Computed values

KLiS [P4/nmm]
functional: r2SCAN
cell volume per atom: 21.5 A^3/atom

Li2InAlSe2S2 [C2]
functional: r2SCAN+D3(BJ)-ATM
cell volume per atom: 22.3 A^3/atom

MgZr3N [Pmmm]
functional: LDA
cell volume per atom: 18.2 A^3/atom

VWN2 [P-62m]
functional: r2SCAN
cell volume per atom: 9.4 A^3/atom

TiHfAu [P-3m1]
functional: r2SCAN
cell volume per atom: 18.1 A^3/atom

CsRbSe [P4/nmm]
functional: PBEsol
cell volume per atom: 41.0 A^3/atom

Al2WO6 [P-31m]
functional: HSE12+SOC
cell volume per atom: 9.2 A^3/atom

SnC2N2S2 [P-1]
functional: rVV10
cell volume per atom: 19.6 A^3/atom
experiment: volume = 19.85 Å³/atom (diffraction)

Cd2Zn5Te7 [R3m]
functional: PBEsol
cell volume per atom: 29.6 A^3/atom

Sc2ZrN3 [Immm]
functional: r2SCAN+SOC
cell volume per atom: 11.6 A^3/atom

CdSiF6 [Fm-3m]
functional: AM05
cell volume per atom: 15.1 A^3/atom

Cd3HgS4 [Amm2]
functional: PBEsol
cell volume per atom: 24.9 A^3/atom

MgZnGeS4 [I-4]
functional: r2SCAN
cell volume per atom: 21.8 A^3/atom

ZrCu2Ga2 [I4/mmm]
functional: HSE06
cell volume per atom: 15.6 A^3/atom

CoSnCl5F [P1], under 1 GPa pressure
functional: HSE06
cell volume per atom: 21.4 A^3/atom

InHBr [Immm]
functional: GAM
cell volume per atom: 33.1 A^3/atom